When unstrained Cu3TeS3Cl (R3m) is measured, the volume is 20.25 Å³/atom (diffraction). When Cu3TeS3Cl (space group R3m) (+1% biaxial strain in the (0001) plane) is calculated with DFT-PBEsol, the atomic volume is 19.6 Å3/atom.
When KEuHfMoO$_{6}$ (space group F-43m) is calculated with PBE+U (remark: doubtful), the near-Fermi-level density of states (DOS, window half-width ≈ 0.2 eV) is 0.245 states/eV per atom and the spin polarization P close to the Fermi level is 1.03 %.
We ran PET-OMat-S (machine-learned potential) on Ti4CN3 (space group C2/m) (+0.8% uniaxial strain along [100]) and found that its atomic volume is 9.8 Å3/atom.
When RuNi3Ge3Si (space group Pm) (-2.4% biaxial strain in the (001) plane) is calculated with SevenNet-0 (machine-learned potential), the strain energy per atom is 6.238 meV per atom and the average in-plane normal stress (+ tensile, − compressive) is -3.131 GPa.
We ran GLLB-SC on a two-dimensional (2D) nanosheet of lead(II) oxide and found that its hole effective mass m$_{h}$* harmonically averaged over directions is 1.975 m0.
We ran DFT (LDA) on HfSSe (space group P3m1) (+1.5% strain applied along the [1-100] axis) and found that its strain energy per atom is 1.691 meV per atom and its stress along the uniaxial loading direction (positive for tension) is 1.940 GPa.
We ran PET-OMAD-S (machine-learned potential) on YSc3InN5 (space group Cm) (-1% biaxial strain in the (010) plane) and found that its strain energy per atom is 3.079 meV per atom and its average in-plane normal stress (+ tensile, − compressive) is -4.130 GPa.
When ordered Al$_{0.5}$In$_{0.5}$N (space group P3m1) is calculated with DFT-PBE, the ρ$_{calc}$ is 5.318 g/cm3, the average nearest-neighbour interatomic distance is 1.967 Å, the a-axis lattice constant is 3.336 Å, the lattice constant c is 5.500 Å and the average of the 4 shortest interatomic distances from the Al site is 1.971 Å.
We ran PBE0@PBE on KLi$_{3}$GeO$_{4}$ (space group P-1) ((001)-plane biaxial strain: -1.5%, cell clamped out of plane) and found that its calculated E$_{gap}$ is 6.35 eV.
When Ca$_{2}$PbZrO$_{6}$ (space group Fm-3m) is calculated with MACE-MPA-0 (machine-learned potential), the lowest q = 0 optical phonon frequency ν$_{opt}$ (minus sign if imaginary) is -238.6 1/cm.
We ran DFT-PBE on GeBi$_{2}$Se$_{2}$Te$_{2}$ (space group I-4m2) and found that its atomic volume is 30.7 Å3/atom.
When VWC$_{2}$ (space group Pmm2) (under biaxial strain of -3% in the (001) plane) is calculated with DFT-r2SCAN, the near-Fermi-level density of states (DOS, window half-width ≈ 0.2 eV) is 0.631 states/eV per atom, the ⟨v$_{F}$⟩ is 3.228 10⁵ m/s, the strain energy per atom is 44.83 meV per atom and the average in-plane normal stress (+ tensile, − compressive) is -25.33 GPa.